{"compound": "alpha-niobium hemicarbide", "space_group": "Pnma", "method": "HSE06", "formation enthalpy [eV per atom]": -0.66, "experiment": "Nb2C (Co2N type): formation enthalpy -44.5 kcal/mol, or -0.643 eV/atom (298 K)"}
{"compound": "rock-salt zirconium(IV) carbide", "space_group": "Fm-3m", "method": "r2SCAN0", "formation enthalpy [eV per atom]": -1.06, "experiment": "formation enthalpy -44.1 kcal/mol (298 K)"}
{"compound": "Ag7AsS6", "space_group": "P213", "method": "HSE06+D3", "formation enthalpy [eV per atom]": -0.13, "experiment": "formation enthalpy -201 kJ/mol, or -0.149 eV per atom (by electromotive force measurements)"}
{"compound": "tungsten(IV) chloride", "space_group": "C2/m", "method": "HSE06+D3", "formation enthalpy [eV per atom]": -0.94, "experiment": "formation enthalpy -443.1 kJ/mol, or -0.9185 eV/atom (298 K)"}
{"compound": "B2 LuPd", "method": "r²SCAN", "formation enthalpy [eV per atom]": -0.94}
{"compound": "Cu2ZnSnS4", "space_group": "I-4", "method": "PBEsol", "formation enthalpy [eV per atom]": -0.48, "experiment": "formation enthalpy -0.6058 eV/atom"}
{"compound": "zinc-blende gallium(III) antimonide", "method": "PBEsol", "formation enthalpy [eV per atom]": -0.12, "experiment": "formation enthalpy -0.227 eV/atom (zincblende, 300 K)"}
{"compound": "rock-salt lanthanum monoantimonide", "method": "LAK", "formation enthalpy [eV per atom]": -1.36, "experiment": "formation enthalpy -70.8 kcal/mol (NaCl type)"}
{"compound": "In3Pd2", "space_group": "P-3m1", "method": "rev-vdW-DF2", "formation enthalpy [eV per atom]": -0.46, "experiment": "formation enthalpy -276.2 kJ/mol (powder, 320 K, liquid-tin solution calorimetry)"}
{"compound": "yttrium tetraboride", "space_group": "P4/mbm", "method": "HSE06", "formation enthalpy [eV per atom]": -0.64, "experiment": "formation enthalpy -261.7 kJ/mol (UB4 type, 298 K, reaction calorimetry with Pt)"}
{"compound": "Fe2(SeO3)3", "space_group": "P63/m", "method": "r2SCAN+rVV10", "formation enthalpy [eV per atom]": -1.14, "experiment": "Fe2(SeO3)3 (phase not stated): formation enthalpy -1706.2 kJ/mol, or -1.2631 eV/atom (298 K)"}
{"compound": "powellite (calcium molybdenum oxide)", "method": "PET-OMATPES (a learned potential that was trained on r2SCAN), at its own relaxed structure and not DFT's", "formation enthalpy [eV per atom]": -2.74, "experiment": "formation enthalpy -1541.4 kJ/mol, or -2.6626 eV/atom (single crystal, 298 K)"}
{"compound": "dilithium tetrafluoroberyllate", "space_group": "R-3", "method": "PBE", "formation enthalpy [eV per atom]": -3.11, "experiment": "formation enthalpy -2273 kJ/mol (298 K, Kubaschewski's thermochemical tables)"}
{"compound": "B2 CuZn", "method": "rVV10", "formation enthalpy [eV per atom]": -0.08, "experiment": "formation enthalpy -23.9 kJ/mol, or -0.124 eV/atom"}
{"compound": "Bi4Pb7Se13", "space_group": "C2/m", "method": "revPBE+D3", "remark": "D3 may have made this false", "formation enthalpy [eV per atom]": -0.48}
{"compound": "cubic SrTiO3", "space_group": "Pm-3m", "method": "RPBE", "formation enthalpy [eV per atom]": -2.94, "experiment": "formation enthalpy -1672.4 kJ/mol (298 K)"}
{"compound": "CaIrO3", "space_group": "Cmcm", "method": "LDA", "formation enthalpy [eV per atom]": -2.06}
{"compound": "tetragonal strontium acetylide", "space_group": "I4/mmm", "method": "MS2", "formation enthalpy [eV per atom]": -0.02, "experiment": "formation enthalpy -84.5 kJ/mol (tetragonal, 298 K)"}
{"compound": "α-As2BaZn2", "space_group": "Pnma", "method": "PBE0", "formation enthalpy [eV per atom]": -0.83}
{"compound": "YCl3", "space_group": "C2/m", "method": "PBEsol", "formation enthalpy [eV per atom]": -2.36, "experiment": "formation enthalpy -234.8 kcal/mol (298 K, solution calorimetry)"}
{"compound": "antifluorite dipotassium monoxide", "space_group": "Fm-3m", "method": "HSE06+D3", "formation enthalpy [eV per atom]": -1.18, "experiment": "formation enthalpy -361.5 kJ/mol (298 K)"}
{"compound": "potassium hexaboride", "space_group": "Pm-3m", "method": "PBE", "formation enthalpy [eV per atom]": -0.03}
{"compound": "Cs2Ge3Se8Zn", "space_group": "P212121", "method": "PBE", "formation enthalpy [eV per atom]": -0.66}
{"compound": "Ag2Sc", "space_group": "I4/mmm", "method": "AM05", "formation enthalpy [eV per atom]": -0.33}